First-principles data

formula	space group	system	functional	result	experimental value
tetragonal tungsten monoboride	-	+1.5% strain applied along the [100] axis	WC	D(E) averaged from about 0.2 eV below to about 0.2 eV above EF 0.299 states/eV per atom	-
monoclinic VSCl	C2/m	uniaxial strain ∥ [010]: -2.4%, transverse dimensions constant	PBEsol+DMFT	maximum long-time d-shell magnetic moment in the paramagnetic phase 0.629 μ_B; largest instantaneous d-shell magnetic moment 1.873 μ_B; mass enhancement m*/m 1.780	-
K2CaTiSe4	P1	-	PET-OMat-S (machine-learned potential)	V/N 27.9 Å³ per atom	-
triclinic Na₂Ba₂UO₂S₄	P-1	+4.5% (001) biaxial strain	DFT-r2SCAN	V/N 24.6 Å³ per atom	unstrained Na2Ba2UO2S4 (P-1): volume 22.92 Å³/atom (100 K, diffraction)